## tetragonal Mg15PdHf16N32 [I-4m2]
DFT (r2SCAN) results
volume: 11 Å³ per atom

## CuScO3 [Pnma]
DFT (r2SCAN) results
volume: 10 Å³ per atom

## orthorhombic MnGaAl3 [Imma]
DFT (r2SCAN) results
volume: 16 Å³ per atom

## tetragonal CoRh4Cd2SiB2 [P4/mbm]
DFT (r2SCAN) results
volume: 12 Å³ per atom

## Pt4CuAu4Hg3 [P3m1]
DFT (r2SCAN) results
volume: 17 Å³ per atom

## orthorhombic Ag2PdCl4 [Cmce]
r2SCAN+rVV10 results
volume: 23 Å³ per atom
observed: volume = 23.43 Å³/atom (diffraction)

## triclinic Hg10GeTcSe4S8 [P1]
r2SCAN+rVV10 results
volume: 26 Å³ per atom

## monoclinic Hf5Ti4N10 [P2/m]
DFT (r2SCAN) results
volume: 11 Å³ per atom

## Mg7MnScGa8Al7O32 [P1]
DFT (r2SCAN) results
volume: 10 Å³ per atom

## filled skutterudite TbFe4P12
DFT (r2SCAN) results
volume: 14 Å³ per atom

## monoclinic Sr4AgO6 [C2/c]
DFT (r2SCAN) results
volume: 15 Å³ per atom

## orthorhombic IrOs2O6 [Pnnm]
DFT (r2SCAN) results
volume: 11 Å³ per atom

## triclinic Ni28Pt4Ge30BAs [P1]
DFT (r2SCAN) results
volume: 14 Å³ per atom

## tetragonal U8Al23 [P4/mmm], nonmagnetic calculation
DFT (r2SCAN) results
volume: 19 Å³ per atom

## orthorhombic NaErSiO4 [Pnma]
hybrid DFT (HSE06) results
volume: 13 Å³ per atom

## Hf3Pb2B4 [P-6m2]
DFT (r2SCAN) results
volume: 15 Å³ per atom

## orthorhombic BaYScO4 [Pnma]
DFT (r2SCAN) results
volume: 14 Å³ per atom

## monoclinic NaCrTiO4 [P21/c]
DFT (r2SCAN) results
volume: 10 Å³ per atom

## tetragonal La2BiInO7 [P4122]
DFT (r2SCAN) results
volume: 15 Å³ per atom

## Hf2SiAs3 [P-4m2]
DFT (r2SCAN) results
volume: 18 Å³ per atom

## trigonal Hf8Al2Pb2N5 [P-3m1]
DFT (r2SCAN) results
volume: 16 Å³ per atom

## LiBaAgTe2 [I-4m2]
r2SCAN+rVV10 results
volume: 29 Å³ per atom

## monoclinic Ti3Cr2Si3 [C2/m]
DFT (r2SCAN) results
volume: 14 Å³ per atom

## monoclinic BaRhPdBi2 [P21/m]
r2SCAN+rVV10 results
volume: 25 Å³ per atom